DFT results

Q: What does DFT-PBEsol give for NiPt2La3Mg3 [P-62m]?
A: The average volume per atom is 22.4 Å³/atom.

Q: What does DFT-r2SCAN give for beta-iron disilicide (-3% biaxial strain in the (100) plane)?
A: The hole conductivity effective mass (directional harmonic mean) is 0.888 m_0, the elastic strain energy is 36.24 meV atom⁻¹ and the avg. in-plane stress (+ = tension) is -16.67 GPa.
Measurements on unstrained FeSi2 (Cmce) find a hole mass of 0.9 m_e (multi-band fit to Udono's measured conductivity).

Task: estimate the DFT-r2SCAN result for scheelite-type lutetium orthovanadate [I4_1/a] (-0.8% biaxial strain in the (001) plane).
Answer: electron band mass 2.25 m_0

Task: estimate the HSE06+BSE result for Zr3PbBa2O9 [C2] (+3.6% biaxial strain in the (100) plane).
Answer: binding energy of the lowest Q = 0 exciton 0.437 eV and refractive index at 589 nm including excitonic effects 2.335

Q: What does PET-OMat-S (machine-learned potential) give for AlCo5 [P4/mmm]?
A: The G_VRH is 74.07 GPa, the Young's modulus E in the Hill approximation is 195.0 GPa, the C11 is 255.7 GPa, the C12 is 100.3 GPa, the C13 is 170.0 GPa and the C33 is 200.8 GPa.

Task: estimate the HSE12s result for Co3Mo [P-6m2].
Answer: total magnetic moment per atom 1.62 μB per atom

Q: What does OFR2 give for Ta7CaO9 [P4/mmm] (on the lattice of BaTa7O9)?
A: The near-Fermi-level density of states (DOS, window half-width ≈ 0.4 eV) is 0.219 states/eV per atom.

Task: estimate the PET-OMAD-S (machine-learned potential) result for Zr4MgN5 [Immm] (+3% biaxial strain in the (001) plane, other dimensions held).
Answer: elastic strain energy 33.54 meV atom⁻¹ and avg. in-plane stress (+ = tension) 14.61 GPa